How well do first-principles methods describe cubic Cs3Sb?

Density: calculated: HSEsol 4.67 g/cm³; r²SCAN+rVV10 4.61 g/cm³; DFT (r2SCAN) 4.41 g/cm³; hybrid DFT (HSE06) 4.36 g/cm³; HSE06+D3 4.87 g/cm³; DFT-PBEsol 4.673 g/cm³; DFT-PBE 4.231 g/cm³ | experiment: 4.4 g/cm³ (cubic)
Lattice constant a: calculated: DFT-PBE 9.349 Å; DFT-PBEsol 9.044 Å; DFT (r2SCAN) 9.22 Å | experiment: 9.128 Å (powder); 9.14 Å (cubic)
Band gap: calculated: GW (G₀W₀@PBEsol) 1.26 eV; DFT (LDA) 0.70 eV; DD-r²SCANH with spin-orbit coupling 1.90 eV; mBJ 1.55 eV; HSE06@PBE 1.19 eV; r²SCAN+rVV10 1.33 eV; PBE0 2.12 eV; DFT (r2SCAN) 1.27 eV; GW (G₀W₀@r²SCAN) 1.87 eV; hybrid DFT (HSE06) 1.31 eV; LAK 1.16 eV; HSE03 1.03 eV; DFT-PBE 0.62 eV; DFT-PBEsol 0.84 eV | experiment: 1.6 eV (DO3)